First-principles data

PaCo2Ge2 in I4/mmm by DFT (r2SCAN) → crystallographic density Dx 10.37 g/cc, atomization energy per atom 5.20 eV/atom, DOS(EF) 0.428 per eV per atom
OsO2 in P21/c by DFT (PBEsol) → ΔEf -0.98 eV/atom [observed: OsO2 (P42/mnm): formation enthalpy -70.4 kcal/mol (298 K)]
hexagonal Ni3Ta2Si in P6_3/mmc, #194 by DFT (r2SCAN) → maximum on-site magnetic moment 0.57 μB, saturation magnetization 0.44 T, spin polarization ratio at the Fermi energy (absolute value) 5 %
rhombohedral SnPt5Th in R-3m, #166 by DFT (r2SCAN) → V/N 18.6 Å^3/atom
triclinic MnLi2F5 in P-1, #2 by r2SCAN+rVV10 → V/N 10.0 Å^3/atom [observed: MnLi2F5 (C2/c): volume 10.62 Å³/atom (diffraction)]
tetragonal AsF5 in I4, #79 by r2SCAN+rVV10 → crystallographic density Dx 3.68 g/cc, formation energy ΔEcp relative to the most competing phases 9 meV per atom, atomization energy per atom 3.49 eV/atom
Eu3GaO6 in Cmc21 by DFT (r2SCAN) → calculated smallest direct gap 0.39 eV
orthorhombic CuK2O2 in Immm, #71 by DFT (r2SCAN) → maximum on-site magnetic moment 0.58 μB, saturation magnetization 0.00 T, energy by which FM order is favored over the best competing order -9.8 meV per magnetic atom
tetragonal MgCs3Cl5 in I4/mcm, #140 by the learned potential PET-MAD, at its own relaxed structure and not DFT's → MLIP-relaxed volume 35.05 Å^3/atom, formation energy ΔEf predicted by a machine-learned interatomic potential (MLIP) for its own relaxed structure -2.275 eV/atom, ML-predicted energy above hull at the ML-relaxed geometry 6 meV per atom
CaGd2BeO5 in I4/mcm by DFT (PBE) → crystallographic density Dx 6.84 g/cc, formation energy ΔEcp relative to the most competing phases 83 meV per atom, atomization energy per atom 6.28 eV/atom
tetragonal VCuN2 in I-42d, #122 by r2SCAN+rVV10 → V/N 10.8 Å^3/atom
Cs5BiO5 in Cm by DFT (r2SCAN) → V/N 25.9 Å^3/atom
V2WRh9 in R-3m by DFT (r2SCAN) → compression modulus 289 GPa
tetragonal WHgO4 in P-42_1m, #113 by r2SCANh → magnetic moment 0.00 μB/atom
tetragonal Ir2ErSi in I4_1/amd, #141, spin polarisation off by DFT (PBE) → elastic shear modulus 63 GPa, E-modulus 170 GPa
cubic PtCaB in P2_13, #198 by DFT (PBE) → ΔEf -0.61 eV/atom
rhombohedral TcLi2I6 in R-3, #148, double counting: following, kelvin: 1200 by PBEsol+DMFT at 1200 K, paramagnetic → maximum persistent local moment μ_loc (one Cartesian component, paramagnetic DMFT) 2.9 μB, largest instantaneous local magnetic moment along one axis from DMFT 3.14 μB
cubic Co4Fe3Ge in Im-3m, #229 by DFT (PBE) → V/N 11.7 Å^3/atom
monoclinic Pd4Na2O9 in Cm, #8 by the learned potential PET-MAD, at its own relaxed structure and not DFT's → volume V after geometry optimisation with a machine-learned force field 13.55 Å^3/atom, MLIP formation energy (MLIP-relaxed structures) -0.750 eV/atom, MLIP energy above competing phases (MLIP-relaxed structures) 59 meV per atom
hexagonal GaEuBO4 in P6_3, #173 by DFT (r2SCAN) → crystallographic density Dx 5.84 g/cc, formation energy ΔEcp relative to the most competing phases 99 meV per atom, atomization energy per atom 5.82 eV/atom
Tc2OsC in P-6m2 by DFT (r2SCAN) → elastic shear modulus 237 GPa, E-modulus 589 GPa
hexagonal PbTlK in P6_3/mmc, #194 by hybrid DFT (HSE06) → calculated band-gap energy 0.00 eV
monoclinic CrNiSbO6 in C2/m, #12 by DFT (r2SCAN) → calculated band-gap energy 0.00 eV
rhombohedral Ag17Ba2 in R-3m, #166 by r2SCAN+rVV10 → calculated band-gap energy 0.00 eV